{"compound": "Al6As5GaP2", "space_group": "R3m, rhombohedral", "method": "HSE06 hybrid DFT", "theoretical width of the largest electronic gap close to E_F [eV]": 1.949, "theoretical electronic gap between occupied and empty levels [eV]": 1.949}
{"compound": "cubic BaF2", "system": "neutral interstitial He (He_{i}), 24 atoms/cell", "experiment": "undoped BaF2 (Fm-3m): band gap = 10.6 eV (probably a direct gap, at 298 K, by two-photon absorption)", "method": "HSE06 hybrid DFT", "theoretical width of the largest electronic gap close to E_F [eV]": 8.829, "theoretical electronic gap between occupied and empty levels [eV]": 8.829}
{"compound": "AlGa6Sb7", "space_group": "Imm2, orthorhombic", "system": "Zn substitutional on Ga (Zn_{Ga}) (site 2 of 3), 1 of 12 replaced", "method": "r2SCAN+D3(BJ)-ATM", "theoretical width of the largest electronic gap close to E_F [eV]": 0.563, "theoretical electronic gap between occupied and empty levels [eV]": 0.000}
{"compound": "spinel In2MgSe4", "system": "neutral Mg vacancy (V_{Mg}), 28 atoms/cell", "method": "HSE06 hybrid DFT", "remark": "doubtful: the run may have ended in a false, metastable or unconverged electronic or spin state", "theoretical width of the largest electronic gap close to E_F [eV]": 1.762, "theoretical electronic gap between occupied and empty levels [eV]": 0.000}
{"compound": "Br6CaCsIn", "space_group": "P312, trigonal", "method": "optB88-vdW", "theoretical width of the largest electronic gap close to E_F [eV]": 2.788, "theoretical electronic gap between occupied and empty levels [eV]": 2.788}
{"compound": "In7AlP4As4", "space_group": "Cmm2", "method": "M08-HX", "theoretical width of the largest electronic gap close to E_F [eV]": 3.289, "theoretical electronic gap between occupied and empty levels [eV]": 3.289}
{"compound": "ordered Hg0.5Zn0.5Se", "space_group": "P-4m2, tetragonal", "system": "neutral interstitial O (O_{i}), 32 atoms/cell", "method": "HSE06 hybrid DFT", "theoretical width of the largest electronic gap close to E_F [eV]": 0.927, "theoretical electronic gap between occupied and empty levels [eV]": 0.927}
{"compound": "ordered Mg0.5Zn0.5O", "space_group": "I-42d, tetragonal", "system": "Mn substitutional on Zn (Mn_{Zn}), +0.75% biaxial strain in the (001) plane, 1/8 doping", "experiment": "Mg0.5Zn0.5O (alloy, P63mc): band gap = 4.5 eV (film)", "method": "GW (G0W0@r2SCAN)", "remark": "doubtful", "theoretical width of the largest electronic gap close to E_F [eV]": 2.488}